crystal & space group & system & measured & theory & cell volume per atom [Å³ per atom] \\
\hline
VNbN₂ & P6̄m2, #187 & - & - & PET-OMat-S (machine-learned potential) & 9.9 \\
GeSiC2 & P-4m2 & - & - & PBEsol & 11.1 \\
NaReO₄ & I4₁/a, #88 & - & - & r2SCAN & 13.7 \\
SiSn & P63mc & +1.5% biaxial strain in the (0001) plane & - & GFN1-xTB (tight binding) & 28.1 \\
fluorite-type LaH₂ & Fm3̄m, #225 & biaxial ε_∥ = +2%, (001) plane & unstrained LaH2 (Fm-3m): volume = 15.17 Å³/atom (diffraction) & r2SCAN & 15.4 \\
PdCuSn₂ & P3̄m1, #164 & - & - & optB86b-vdW & 19.5 \\
rock-salt YN & - & - & volume = 14.50 Å³/atom (diffraction) & AM05 & 14.4 \\
bcc Re & - & - & Re (P63/mmc): volume = 14.71 Å³/atom (diffraction) & PBEsol & 14.7 \\